DFT results

According to r2SCAN+rVV10, the (100) surface of MnPdNiGa (I-4m2) (9.5 Å film) has a D(E) averaged from about 0.2 eV below to about 0.2 eV above EF of 0.534 states/eV per atom, a spin polarization P close to the Fermi level of -15.89 % and a largest on-site spin moment of 4.358 μ_B. At the DFT-PBEsol level, a (10-10) film of Nb2IrAl3 (about 9 Å thick (on the ordered crystal's own axes)) shows a work function Φ of 4.0 eV. At the MACE-MPA-0 (machine-learned potential) level, the BaMn3As3 (0001) surface (P63/m, No. 176) (film 10.2 angstroms in thickness) shows a surface formation energy of 0.9 J/m². According to DFT-r2SCAN, Mg3Y3Pt2Al (P-62m, No. 189) has an average volume per atom of 22 Å³ per atom. According to TM, PtSeTe (C2/m, No. 12) has a D(E) averaged from about 0.4 eV below to about 0.4 eV above EF of 0.338 states/eV per atom. At the DFT-HSE06 level, Co substituting for Ca in titanite-type CaGe2O5 (C2/c) (1 in 4) shows an a-axis lattice constant of 6.547 Å, a b of 8.697 Å, a length of lattice vector c of 6.921 Å, an average distance from the dopant site to its 7 nearest neighbors of 2.313 Å and a lattice volume change on a per-atom basis of -1.650 %. According to SevenNet-0 (machine-learned potential), KInTe2 (I-42d, No. 122) (remark: doubtful: the cell is unstable against strain in DFT) has a K0 of 16 GPa. According to DFT-r2SCAN, hafnium substituting for iron (HfFe) in perovskite SrFeO3 (1/7 substitution) has an a-axis lattice constant of 3.876 Å, an average distance from the dopant site to its 6 nearest neighbors of 2.036 Å and a lattice volume change on a per-atom basis of 3.884 %. According to HSE03+SOC, the orthorhombic CsO4I (001) surface (film 21.6 angstroms in thickness) has a calculated Eg^dir of 4.558 eV. According to optB88-vdW, BaAg2SnS3Se (P1, No. 1) has a calculated largest gap near EF of 0.346 eV and a calculated electronic gap between occupied and empty levels of 0.346 eV. At the DFT-PBEsol level, the SrAuSn2 (001) surface (Cmcm, No. 63) (film 9.3 angstroms in thickness) shows a surface formation energy of 0.6 J/m². According to DFT-PBEsol, α-Co2Si has a net spin moment of 0.1 μB per atom. At the PBEsol+U level, zircon-type GdVO4 shows a largest on-site spin moment of 6.847 μ_B. At the DFT-HSE06 level, the TaNi (001) surface (P4/nmm, No. 129) (film 17.3 angstroms in thickness) (remark: doubtful: it includes the strain energy of another functional's geometry) shows a surface formation energy of 3.6 J/m². According to DFT-r2SCAN, a neutral missing silicon atom (VSi) in Ti2WSi2 (P4/mbm, No. 127) (30-site supercell) has a mean outward NN displacement Δr around the defect of -0.028 Å and a maximum atomic displacement in the host lattice of 0.105 Å. According to DFT (LDA), CaAu5Ga2 (Immm, No. 71) has a calculated electronic band gap of 0.0 eV. According to DFT-PBEsol, phosphorus substituting for sulfur (PS) (site 2 of 6) in Cd3Zn5S6Te2 (P3m1, No. 156) (1/18 substitution) has a substitution energy E_sub of 1.9 eV. According to r2SCAN+rVV10, C substituting for N (6-fold site) in Ba2VN3 (Cmcm) (1 in 18) has a substitution energy E_sub of 3.3 eV. According to DFT (LDA), neutral interstitial nitrogen (N_i) in Zr3N2S (P63/mmc, No. 194) (48-site supercell) has a D(E) averaged from about 0.4 eV below to about 0.4 eV above EF of 0.342 states/eV per atom. At the DFT-PBEsol level, a (11-20) film of Ni2CuIn2 (about 8 Å thick (on the ordered crystal's own axes), with Al for the outermost In) shows a work function Φ of 4.5 eV. According to DFT-PBEsol, a neutral missing aluminum atom (VAl) (next to 9 Al and 3 Cu) in Cu2Al5 (R-3m, No. 166) (49-site supercell) has a D(E) averaged from about 0.4 eV below to about 0.4 eV above EF of 0.353 states/eV per atom. According to DFT-r2SCAN, Hf5Ti2C3N4 (R3m, No. 160) has an a-axis lattice constant of 3.185 Å and a length of lattice vector c of 54.40 Å. At the BLYP level, a film, in (001) orientation, of Y2PtSi (~7 Å thick, indexed on the ordered crystal's axes, outermost Y replaced by Lu) shows a calculated electronic band gap of 0.0 eV. According to TM, a neutral missing palladium atom (VPd) (next to 5 Pd, 8 Zn and 1 Zr) in ZrPd4Zn5 (P4/mmm, No. 123) (relative to the pure elements, supercell of 40 atoms) (remark: doubtful: it includes the strain energy of another functional's geometry) has an E_form of 1.9 eV. At the DFT-HSE06 level, the Sn2HgBi2 (100) surface (P4/mbm, No. 127) (film 12.9 angstroms in thickness) shows a D(E) averaged from about 0.2 eV below to about 0.2 eV above EF of 0.281 states/eV per atom. According to DFT-PBEsol, nickel substituting for platinum (NiPt) (next to 6 Te) in Pt2Te3 (R-3m, No. 166) (1/16 substitution) has a D(E) averaged from about 0.4 eV below to about 0.4 eV above EF of 0.350 states/eV per atom. At the HSE12s level, MnPdP (P4/nmm, No. 129) shows a net spin moment of 1.0 μB per atom. At the DFT (LDA) level, the CaSn2Te3 (11-20) surface (P-3m1, No. 164) (film 4.5 angstroms in thickness) shows an ionization potential of 5.2 eV. At the DSH level, a neutral zinc-on-magnesium antisite (ZnMg) in ordered Mg0.5Zn0.5S (Pna21, No. 33) (32-site supercell) shows a calculated largest gap near EF of 4.651 eV and a calculated electronic gap between occupied and empty levels of 4.651 eV. At the DFT-r2SCAN level, rhombohedral BiFeO3 (R3c, No. 161) shows a largest on-site spin moment of 3.747 μ_B. Experimentally, it has an ordered moment of 4.11 μB (rhombohedrally distorted perovskite, single crystal, for Fe). At the PET-OMAD-S (machine-learned potential) level, a neutral tin-on-lanthanum antisite (SnLa) (site 1 of 2) in La8Sn5Te (I-4, No. 82) (relative to the pure elements, supercell of 28 atoms) shows an E_form of 0.8 eV. According to DFT-PBEsol, a film, in (001) orientation, of RuFeIr3 (with a thickness of about 10 Å, orientation given in the ordered crystal's own axes) has a work function Φ of 5.3 eV.